Calculated properties

r²SCAN+D3(BJ)-ATM gives RbKPo in I-4m2 an orientationally averaged electronic relative permittivity εr,∞ of 3.548 and a long-wavelength index of refraction (isotropic average) of 1.884. r²SCAN predicts that B1 Br2 K1 Mg1 O3 Zn1 in R3 has an orientationally averaged electronic relative permittivity εr,∞ of 2.420, a long-wavelength index of refraction (isotropic average) of 1.556 and a birefringence (ne − no) of 0.017. r²SCAN+D3(BJ) predicts that Ga1 In2 N4 Sc1 in C2/m (ε_biax = +3% in the (010) plane) (remark: doubtful) has an orientationally averaged electronic relative permittivity εr,∞ of 9.104 and a long-wavelength index of refraction (isotropic average) of 3.017. PBEsol gives P3 Rb1 in I4/mcm (remark: doubtful) an orientationally averaged electronic relative permittivity εr,∞ of 5.878 and a long-wavelength index of refraction (isotropic average) of 2.425. r²SCAN+D4 gives O1 Rb2 Se2 Zn2 in C2/m an orientationally averaged electronic relative permittivity εr,∞ of 4.361 and a long-wavelength index of refraction (isotropic average) of 2.088. PBEsol gives K2 Pd1 S2 in Cmc21 an orientationally averaged electronic relative permittivity εr,∞ of 5.614 and a long-wavelength index of refraction (isotropic average) of 2.369. PBEsol gives Bi1 La1 Na2 Se4 in P2/m an orientationally averaged electronic relative permittivity εr,∞ of 7.852 and a long-wavelength index of refraction (isotropic average) of 2.802. PBEsol gives Cs2Pd2PtSe4 in Fmmm (+0.75% biaxial strain in the (010) plane) (remark: doubtful) an orientationally averaged electronic relative permittivity εr,∞ of 7.190 and a long-wavelength index of refraction (isotropic average) of 2.681. PBEsol gives Ag1 F2 K1 in P63/mmc an orientationally averaged electronic relative permittivity εr,∞ of 2.771, a long-wavelength index of refraction (isotropic average) of 1.665 and a birefringence (ne − no) of -0.039. PBEsol predicts that Li1 Na3 Se4 Sr2 in Cm has an orientationally averaged electronic relative permittivity εr,∞ of 4.598 and a long-wavelength index of refraction (isotropic average) of 2.144. LDA predicts that Mg3 Pb1 Se4 in I-42m has an orientationally averaged electronic relative permittivity εr,∞ of 5.849, a long-wavelength index of refraction (isotropic average) of 2.418 and a birefringence (ne − no) of -0.072. PBEsol predicts that C1 Si9 in I-4 (remark: doubtful) has an orientationally averaged electronic relative permittivity εr,∞ of 14.11, a direction-averaged lattice contribution to the thermal conductivity at 300 K of 65.35 W/(m K), a phonon thermal conductivity κph in the plane normal to c at 300 K of 63.65 W/(m K), a c-axis lattice thermal conductivity at 300 K of 68.75 W/(m K), a direction-averaged lattice contribution to the thermal conductivity at 300 K with every element isotopically pure of 67.56 W/(m K) and a long-wavelength index of refraction (isotropic average) of 3.757. r²SCAN predicts that F6 Rb3 Rh1 in R-3 has an orientationally averaged electronic relative permittivity εr,∞ of 2.248, a long-wavelength index of refraction (isotropic average) of 1.499 and a birefringence (ne − no) of 0.004. PBEsol gives As1 Be2 Na2 P1 in Imma an orientationally averaged electronic relative permittivity εr,∞ of 7.990 and a long-wavelength index of refraction (isotropic average) of 2.827. r²SCAN gives As2 Ba1 Mg2 Sb2 Sr3 in Cm (remark: doubtful) an orientationally averaged electronic relative permittivity εr,∞ of 8.179 and a long-wavelength index of refraction (isotropic average) of 2.860. PBEsol gives Ac1 Li1 Pb2 Se4 in I4/mmm (remark: doubtful) an orientationally averaged electronic relative permittivity εr,∞ of 13.67 and a long-wavelength index of refraction (isotropic average) of 3.697. PBEsol predicts that Lu1 O4 Ta1 in Cmc21 (in the LaTaO4 lattice) has an orientationally averaged electronic relative permittivity εr,∞ of 4.797 and a long-wavelength index of refraction (isotropic average) of 2.190. When unstrained Lu1 O4 Ta1 (M'-type fergusonite, P2/a, P2/c) is measured, the electronic permittivity is 4.18 (ceramic, 300 K, infrared reflectivity fit). GAM gives B3 P2 Sb1 in Imm2 (remark: doubtful) an orientationally averaged electronic relative permittivity εr,∞ of 9.955 and a long-wavelength index of refraction (isotropic average) of 3.155. r²SCAN predicts that Ba2BeN2 in I4/mmm (-0.75% uniaxial strain along [100]) (remark: doubtful) has an orientationally averaged electronic relative permittivity εr,∞ of 5.757 and a long-wavelength index of refraction (isotropic average) of 2.399. PBEsol predicts that O8 Sn1 Zn6 in Fm-3m (remark: doubtful) has an orientationally averaged electronic relative permittivity εr,∞ of 5.008 and a long-wavelength index of refraction (isotropic average) of 2.238. r²SCAN predicts that CdTe in R3m (remark: doubtful) has an orientationally averaged electronic relative permittivity εr,∞ of 7.351 and a long-wavelength index of refraction (isotropic average) of 2.711. Experimentally, CdTe (F-43m) has an electronic permittivity of 6.9 (298 K) and a refractive index of 2.6 (at 10000 nm). PBEsol gives Al1 Au1 S1 Se1 in P2 (remark: doubtful) an orientationally averaged electronic relative permittivity εr,∞ of 10.08 and a long-wavelength index of refraction (isotropic average) of 3.174. PBEsol predicts that PbHg2ZnS4 in I-42m (remark: doubtful) has an orientationally averaged electronic relative permittivity εr,∞ of 8.198 and a long-wavelength index of refraction (isotropic average) of 2.863. r²SCAN gives Br4 Ra1 Sr1 in R-3m an orientationally averaged electronic relative permittivity εr,∞ of 3.050, a long-wavelength index of refraction (isotropic average) of 1.746 and a birefringence (ne − no) of 0.001. r²SCAN predicts that Cs4 Cu1 K1 O2 S1 in P4/mmm (remark: doubtful) has an orientationally averaged electronic relative permittivity εr,∞ of 3.258 and a long-wavelength index of refraction (isotropic average) of 1.805. r²SCAN predicts that Li1 O1 in C2/m has an orientationally averaged electronic relative permittivity εr,∞ of 2.679 and a long-wavelength index of refraction (isotropic average) of 1.637. PBEsol gives SrO2 in Cmcm an orientationally averaged electronic relative permittivity εr,∞ of 2.861 and a long-wavelength index of refraction (isotropic average) of 1.691. PBEsol gives Ag2 Cl6 Na1 Sc1 in R-3 an orientationally averaged electronic relative permittivity εr,∞ of 3.894, a long-wavelength index of refraction (isotropic average) of 1.974 and a birefringence (ne − no) of 0.029. GAM predicts that Be4 Hg1 S5 in I-4m2 (-1% strain applied along the [110] axis) has an orientationally averaged electronic relative permittivity εr,∞ of 5.670 and a long-wavelength index of refraction (isotropic average) of 2.381. PBEsol predicts that F6 Na2 Sn1 in P-31m has an orientationally averaged electronic relative permittivity εr,∞ of 2.038, a long-wavelength index of refraction (isotropic average) of 1.428 and a birefringence (ne − no) of 0.004. PBEsol gives Cl4 I2 Na2 Te1 in I4/m (remark: doubtful) an orientationally averaged electronic relative permittivity εr,∞ of 10.87 and a long-wavelength index of refraction (isotropic average) of 3.296. PBEsol predicts that CaZn3S2Se2 in R3m (remark: doubtful) has an orientationally averaged electronic relative permittivity εr,∞ of 6.119 and a long-wavelength index of refraction (isotropic average) of 2.474.